Task: estimate the SOGGA result for 4H-Ge.
Answer: average volume per atom 22.5 Å3/atom
In the lab, Ge (Fd-3m) shows a volume of 22.63 Å³/atom (diffraction).

Q: What does PET-OMAD-S (machine-learned potential) give for 1T-SnSe2?
A: The average volume per atom is 26.0 Å3/atom.
In the lab, it shows a volume of 25.74 Å³/atom (diffraction).

Task: estimate the r²SCAN+rVV10 result for C8H32B6CrO2 (space group P21/c) (at 1.5 GPa) (remark: not the ground state; doubtful: the cells may be in different spin or electronic states, so their differences needn't come from the stated change).
Answer: average volume per atom 7.5 Å3/atom
In the lab, C8H32B6CrO2 (P21/c) at ambient pressure shows a volume of 8.84 Å³/atom (193 K, diffraction).

Task: estimate the DFT (PBEsol) result for Y5CuIn4 (space group P4/mmm).
Answer: average volume per atom 24.3 Å3/atom

Q: What does r2SCAN meta-GGA give for HfOS (space group P213) (+1.5% uniaxial strain along [001])?
A: The average volume per atom is 15.4 Å3/atom.

Q: What does HSE06 hybrid DFT give for CsGeSbI6 (space group P-31c)?
A: The average volume per atom is 50.9 Å3/atom.

Q: What does DFT (PBEsol) give for MnIrPt6 (space group I4/mmm)?
A: The average volume per atom is 14.7 Å3/atom.

Q: What does PET-OMat-S (machine-learned potential) give for La4PtZn2Pd (space group Pmm2)?
A: The average volume per atom is 26.6 Å3/atom.